Calculated properties

Compound & Symmetry & System & Method & Remark & Result & observed \\
\hline
cubic Ta₃Sb & No. 223 & (110) surface plane & DFT-r2SCAN & - & surface energy per unit area 2.08 J/m2 & - \\
orthorhombic LiBS₃ & No. 62 & - & r2SCAN+rVV10 & - & bulk modulus K 53 GPa & - \\
scheelite-type BaWO4 & I41/a & - & r2SCAN+rVV10 & - & net magnetic moment μ 0.00 μ_B/atom & - \\
monoclinic WYCaNaO₆ & No. 4 & - & DFT-r2SCAN & - & net magnetic moment μ 0.00 μ_B/atom & - \\
orthorhombic YGe₂ & No. 63 & - & DFT-r2SCAN & - & net magnetic moment μ 0.00 μ_B/atom & - \\
orthorhombic AuPd₃Mg₂ & No. 65 & start: PBEsol & G₀W₀@PBEsol & - & τ_e at 2 eV (G₀W₀, PBEsol starting point) 10.9 fs; electron λ_inel (2 eV, G₀W₀ on PBEsol) 11.5 nm; PBEsol+G0W0 quasiparticle lifetime of holes 2 eV below the Fermi level 9.3 fs; hole inelastic mean free path at 2 eV (G0W0 on top of PBEsol) 1.7 nm; electron λ_inel (5 eV, G₀W₀ on PBEsol) 2.2 nm & - \\
MnAlSi & I4mm & - & DFT-r2SCAN & - & phonon thermal conductivity κ_ph in the direction where it is highest, from the Boltzmann equation with r2SCAN at room temperature 37.36 W/m·K & - \\
Hf2GaN & P63/mmc & temperature: 300, mass of: Ga, mass: 7.0 & Boltzmann equation in r2SCAN+rVV10, with Ga's mass set to 7 & without scattering by electrons; metallic, and in good metals electrons carry most of the heat; the lattice part leaves out scattering by electrons, so may be too high & r2SCAN Boltzmann-transport lattice thermal conductivity κ_lat at room temperature, averaged over x, y and z, with the mass of one element artificially changed 52.63 W/m·K; maximum directional κ_L at room temperature from the r2SCAN phonon Boltzmann transport equation with one element's mass modified 61.65 W/m·K; smallest principal component of the lattice thermal conductivity tensor at room temperature from the Boltzmann transport equation with r²SCAN and a modified mass for one element 34.60 W/m·K; lattice thermal conductivity anisotropy κ_max/κ_min at room temperature with one element's mass changed (BTE, r2SCAN) 1.78; mean phonon thermal conductivity of the isotopically pure crystal at room temperature from the Boltzmann transport equation in r2SCAN, with the mass of one element altered 59.76 W/m·K; BTE-calculated LTC along the a axis at room temperature using r2SCAN with one element assigned a different mass 61.65 W/m·K & - \\
BaS & Pm-3m & - & PBE0 & without LO-TO splitting & ω_max(Γ) 111 cm^-1 & BaS (Fm-3m): highest zone-centre phonon 150 cm⁻¹ (infrared reflection TO mode) \\
HfTaN & P4/nmm & (110) surface & DFT-r2SCAN & - & workfunction 3.86 eV & - \\
orthorhombic Zn₂Au₄Y₃ & No. 44 & - & DFT-r2SCAN & - & D_calc 10.46 g/cm3; energy relative to competing phases 19 meV per atom; cohesive energy per atom 4.01 eV per atom; density of states at the Fermi level 0.67 per eV per atom & - \\
Cr2O(PO4) & Pnma & - & r2SCAN+U & - & D_calc 4.08 g/cm3; energy relative to competing phases 38 meV per atom & - \\
Ru6Al5As & Immm & - & DFT-r2SCAN & - & bulk modulus K 226 GPa & - \\
Na3RuH7 & P42/mnm & (100) surface & DFT-r2SCAN & - & surface energy per unit area 0.34 J/m2 & - \\
Cu2ZnGeTe2S2 & Pmn21 & - & AMSET without the carriers' screening of phonons (r2SCAN's bands fitted to HSE06's, with spin-orbit coupling) & - & electron mobility at 600 K (AMSET) 27 cm2/V·s; (S²σ)_max (n-type, T = 600 K, AMSET) 19.0 μW/(cm K²); n-type Seebeck coefficient S (10¹⁹ cm⁻³, 600 K, AMSET) -440 uV/K; peak n-type ZT at 600 K with an assumed lattice thermal conductivity 0.78; AMSET electron mobility along the second-best axis at 600 K 30 cm2/V·s; intrinsic electron–polar-phonon scattering rate at 600 K 71.2 per ps & - \\
RbSm2CuS4 & Cmcm & - & DFT-HSE06 & 4f levels left out & calculated bandgap 1.94 eV & - \\
monoclinic GeNb₅Se₈ & No. 12 & - & DFT-r2SCAN & - & formation energy from the elements -0.78 eV per atom & - \\
Y2Hf2N3 & C2/m & - & Eliashberg theory (on r2SCAN's linear response, with PBEsol's spin-orbit correction) & - & Sommerfeld coefficient γ (r2SCAN, SOC-corrected where applicable) 6.65 mJ/(mol K²); anisotropic Eliashberg T_c (r2SCAN, with any spin-orbit correction) 1.1 K; λ_ep 0.37; superconducting critical temperature T_c (isotropic Migdal–Eliashberg, r2SCAN, with any spin–orbit coupling correction) 0.2 K; clean-limit London penetration depth (r2SCAN, with any spin-orbit correction) 90 nm; r2SCAN superconducting coherence length in the clean limit, including any spin-orbit correction 1496 nm & - \\
Sc2HfN2 & Immm & - & DFT-r2SCAN & - & D_calc 7.06 g/cm3; energy relative to competing phases 93 meV per atom; cohesive energy per atom 6.47 eV per atom; density of states at the Fermi level 0.49 per eV per atom & - \\
rhombohedral SnPb₄TeS₄ & No. 160 & - & DFT-HSE06 & - & calculated E_g (direct) 0.65 eV & - \\
γ-In₂Se₃ & No. 169 & - & Boltzmann equation in r2SCAN+rVV10 & - & off-diagonal share of the lattice thermal conductivity at room temperature from r2SCAN Boltzmann transport 12.08 %; lattice thermal conductivity anisotropy κ_max/κ_min at room temperature (dispersion-corrected r2SCAN) 1.02; κ_lat along the lowest-conductivity axis (T = 300 K, r2SCAN+rVV10) 1.26 W/m·K; average frequency-normalised phonon broadening at room temperature from r2SCAN including dispersion interactions 3.0 %; Tr(κ_L)/3 at room temperature from DFT (r2SCAN) and the Boltzmann transport equation 1.27 W/m·K & In2Se3 (α): thermal conductivity 1.05 W/(m K) (300 K) \\
HgTeO4 & C2/c & gap: own & r2SCAN, with independent particles & - & largest principal refractive index in the long-wavelength limit 2.19; single-oscillator energy E_0 6.8 eV & - \\
orthorhombic FeCrAs₂ & No. 58 & - & DFT-r2SCAN & the magnetic order is undecided & maximum on-site magnetic moment 2.82 μB; saturation magnetization 1.01 T; modulus of the electron spin polarization P(E_F) 54 %; FM stabilisation energy against the most favourable competing order 4 meV per magnetic atom & - \\
rhombohedral Y₄As₃ & No. 166 & - & G₀W₀@r2SCAN & - & hot-electron lifetime at 2 eV (G0W0) 3.6 fs; λ_IMFP of electrons at an energy of 2 eV (G0W0) 1.3 nm; λ_IMFP of electrons at an energy of 5 eV (G0W0) 0.5 nm; quasihole lifetime at 2 eV from one-shot GW 11.4 fs; hole λ_inel (2 eV, G₀W₀) 2.66 nm & - \\
HfB2O5 & P21/c & compare: mixture & BEEF-vdW & - & energy of formation ΔE_f at the BEEF-vdW level -2.769 eV per atom; BEEF-vdW ensemble spread in E_form 0.254 eV per atom; spread of ΔE = E − E(competing-phase mixture) 37 meV per atom; share of ensemble functionals that energetically favor it over the mixture of competing phases 31 % & - \\
trigonal Ca₂SF₂ & No. 164 & - & DFT-r2SCAN & - & D_calc 2.89 g/cm3; energy relative to competing phases 35 meV per atom; cohesive energy per atom 5.27 eV per atom & - \\
tetragonal AlCd₂AgTe₄ & No. 121 & - & PBEsol, with the gap widened to HSE06's & - & ion-clamped dielectric constant (E_g increased to the HSE06 value) 7.2; static permittivity ε_s (HSE06-corrected band gap) 10.0 & - \\
triclinic VAlO₄ & No. 2 & - & DFT-r2SCAN & - & proportion of the positive part of the thermal expansion coefficient α at room temperature cancelled by phonons with Grüneisen parameter γ < 0, from the r2SCAN functional 20 %; orientationally averaged coefficient of linear thermal expansion α_L at room temperature from fully quasiharmonic r²SCAN calculations 2.9 10⁻⁶/K; average αK_T from 300 to 1000 K calculated with r²SCAN 1.59 MPa/K & - \\
Y3BiSe2 & P-3m1 & - & DFT-r2SCAN & - & ħω_p (r²SCAN) 3.50 eV; r2SCAN resistivity of a square wire of width 8 nm at room temperature 71.8 uOhm cm; Ziman resistivity ρ_e-ph at T = 77 K (r²SCAN) 11.22 uOhm cm; Drude momentum relaxation time at room temperature calculated with r²SCAN 6.9 fs; temperature coefficient of the phonon-limited resistivity at room temperature in r2SCAN 0.348 % per K; maximum-to-minimum directional resistivity ratio 1.60 & - \\
Zr5VSb2 & I4/mcm & (100) surface & DFT-r2SCAN & - & surface energy per unit area 1.26 J/m2 & - \\
monoclinic Ba₂CdB₂O₆ & No. 12 & - & rev-vdW-DF2 & - & calculated bandgap 3.25 eV & - \\
In4As3Te & I-42m & (100) surface & r2SCAN+rVV10 & - & surface energy per unit area 0.41 J/m2 & - \\